| compound | space group | system | method | bulk modulus [GPa] | experiment |
|---|---|---|---|---|---|
| antifluorite Na2O | - | - | DFT (LDA) | 58 | bulk modulus = 55.6 GPa (synchrotron powder X-ray diffraction in a diamond anvil cell) |
| InAlN2 | R-3m | - | DFT-PBEsol | 215 | - |
| β-H2CdO2 | - | +2% biaxial strain parallel to (0001) | PBE+D3(BJ) | 44 | unstrained H2CdO2 (P-3m1): bulk modulus = 37.6 GPa (powder, 300 K, X-ray diffraction in a diamond anvil cell) |
| Sn2NiPd | P-3m1 | - | DFT-PBEsol | 126 | - |
| SrAg2Si2 | I4/mmm | - | PET-OMAD-S (machine-learned potential) | 78 | - |
| Al2OsCo | P4/mmm | - | PET-OMAD-S (machine-learned potential) | 209 | - |
| InScN2 | P4/nmm | - | DFT-PBEsol | 194 | - |
| rock-salt SrO | - | - | DFT-PBE | 85 | bulk modulus = 91 GPa (NaCl type, mean cation polyhedral modulus, equals crystal's by symmetry) |